Computed values

According to r2SCAN, V8TlO13 [P1] has a largest on-site spin moment of 1.810 μ_B.

According to PET-MAD-S 1.6 (machine-learned potential), TiMo3N4 [P2/m] has a lowest optical-branch frequency at the BZ center (negative for an imaginary mode) of -216.4 1/cm.

According to RPBE, NiAl2 [I4/mmm] (+1% biaxial strain in (001), no Poisson relaxation) has a near-Fermi-level density of states (DOS, window half-width ≈ 0.2 eV) of 0.266 states/eV per atom, a mean Fermi velocity ⟨vF⟩ of 8.115 10⁵ m/s, a total energy per atom referenced to zero strain of 2.731 meV atom⁻¹ and a mean in-plane stress σ∥ (positive = tensile) of 2.816 GPa.

According to PET-OMat-S (machine-learned potential), HfNbAl6 [C2/m] has an atomic volume of 16.6 A^3/atom.

At the r2SCAN level, GeSi2O6 [C222] ((001) biaxial strain, ε = +3%) (remark: doubtful) shows a harmonic average of the effective mass of holes over crystal directions of 2.886 mₑ.

According to optB86b-vdW, antiperovskite Ca3SnO [Pm-3m] (+0.75% biaxial strain in the (001) plane) has an atomic volume of 22.3 A^3/atom. Measurements on unstrained Ca3SnO (Pm-3m) find a volume of 22.59 Å³/atom (diffraction).

According to Stillinger-Weber (force field), CdHg2Zn2S5 [Imm2] ((010) biaxial strain, ε = +0.75%) has a total energy per atom referenced to zero strain of 0.958 meV atom⁻¹ and a mean in-plane stress σ∥ (positive = tensile) of 0.901 GPa.

According to PBEsol, InGaAl2Se6 [R3] has a calculated density of 5.437 g/cc, a mean NN distance of 2.543 angstrom, a lattice parameter along the a axis of 6.541 angstrom, a unit-cell edge length c of 17.61 angstrom and a mean radius of the first coordination shell around the selenium site of 2.588 angstrom.

At the PBE level, Cd6S3Se2Te [P4/mmm] (at a pressure of 8 GPa) shows a lattice parameter along the a axis of 3.902 angstrom, a unit-cell edge length c of 16.52 angstrom, a calculated density of 6.970 g/cc, a mean NN distance of 2.709 angstrom, a distance from sulfur to the closest atom in its first coordination shell of 2.715 angstrom and a maximum distance from S to its first-shell neighbors of 2.825 angstrom.

According to r2SCAN+rVV10, Hf2SSe3 [P3m1] ((0001) biaxial strain, ε = +1%) has a lowest optical-branch frequency at the BZ center (negative for an imaginary mode) of 21.01 1/cm.

At the rev-vdW-DF2 level, Cd3BN3 [P4/mmm] (uniaxially strained by +2% along [100]) shows a calculated energy gap of 0.00 eV.

At the PBE+D3(BJ) level, GeSiO4 [C2] shows an atomic volume of 15.3 A^3/atom.

At the r2SCAN level, SnPbGe2 [Cm] shows a near-Fermi-level density of states (DOS, window half-width ≈ 0.4 eV) of 0.096 states/eV per atom.

At the PBE level, MnO2 [P42nm] (+1.5% biaxial strain in the (001) plane) shows a calculated energy gap of 0.43 eV. Experiment gives unstrained MnO2 (β, P42/mnm) a band gap of 0.26 eV.

At the rev-vdW-DF2 level, HfSnS4 [P3m1] shows a calculated energy gap of 1.05 eV.

According to PBE, Ge2SiN4 [P21/m] ((001) biaxial strain, ε = +1.5%) (remark: doubtful) has a total energy per atom referenced to zero strain of 5.935 meV atom⁻¹.